Simulation summary

| compound | space group | functional | remark | computed E_gap [eV] | experimental value |
|---|---|---|---|---|---|
| LuKGeSe₃ | P2₁/m, no. 11 | HSE06 | - | 1.5 | - |
| NiHo₂BaO₅ | Immm, no. 71 | HSE06 | 4f levels left out | 3.6 | - |
| BiLaO₃ | C2/c, no. 15 | HSE06 | - | 4.3 | - |
| C₉H₄Br₃N | P2₁/c, no. 14 | HSE06 | - | 3.6 | - |
| Zn₉Ni₄Y₁₁ | Cmmm, no. 65 | r2SCAN | - | 0.0 | - |
| LiTeF5 | Cc | HSE06 | - | 7.1 | - |
| Pt₃CaO₆ | Cmmm, no. 65 | HSE06 | - | 1.1 | - |
| Ni₂CaAs₂ | P4/nmm, no. 129 | r2SCAN | - | 0.0 | Ni2CaAs2 (I4/mmm): band gap = 0 eV (a metal, no gap) |
| EuNi2Sb2 | I4/mmm | HSE06 | - | 0.0 | - |
| Pu₂CeK₃Se₆ | C2/m, no. 12 | HSE06 | - | 2.0 | - |
| Sc₃P | Cmcm, no. 63 | r2SCAN | - | 0.0 | - |
| Mo₂ZnCuO₈ | P1, no. 1 | HSE06 | - | 3.6 | - |
| Cu₃LaRb₂F₁₂ | R3̄m, no. 166 | r2SCAN | - | 0.0 | - |
| LaP2 | Cc | HSE06 | - | 1.0 | - |
| Ni4Ge3Si | Pm | HSE06 | - | 0.0 | - |
| Mo₂Fe₂Ca₃O₁₂ | P1, no. 1 | HSE06 | - | 3.0 | - |
| ErTl₂RbBr₆ | R3, no. 146 | HSE06 | 4f levels left out | 4.8 | - |
| C₁₀H₁₄NO₅P | P2₁, no. 4 | HSE06 | - | 4.6 | - |
| MgCu₂SiSeS₃ | Cm, no. 8 | HSE06 | - | 2.7 | - |
| BiTeCl | P3m1, no. 156 | HSE06 | - | 1.9 | BiTeCl (P63mc): band gap = 0.77 eV (an absorption edge that doping may raise slightly, at 5 K, by infrared transmission, on thin flakes) |
| C₄H₁₄Cl₂NO₈Sm | P2₁, no. 4 | HSE06 | 4f levels left out | 6.5 | - |
| wollastonite-2M (CaSiO₃) | - | HSE06 | - | 6.7 | - |
| YK₃Sb₂O₆ | P3̄m1, no. 164 | HSE06 | - | 3.9 | - |
| Bi₂Mg₂La | Cmcm, no. 63 | r2SCAN+rVV10 | - | 0.0 | - |
| ramsdellite MnO₂ | Pnma, no. 62 | HSE06 | - | 3.0 | MnO2 (P42/mnm): band gap = 0.26 eV (powder) |
| CdNaRbCl₄ | P2₁/m, no. 11 | r2SCAN+rVV10 | - | 4.4 | - |
| AlGdCl₆ | C2, no. 5 | HSE06 | - | 5.6 | - |
| AgSbSe₂F₆ | C2/c, no. 15 | HSE06 | - | 2.8 | - |
| Bi₂TiHf₂ | Cmc2₁, no. 36 | r2SCAN | - | 0.0 | - |
| Mn₄CsAs₃ | P4/mmm, no. 123 | HSE06 | - | 1.2 | - |
| LiCaPO4 | P31c | HSE06 | - | 6.9 | - |
| Ca3MgO4 | P4/mmm | HSE06 | - | 5.5 | - |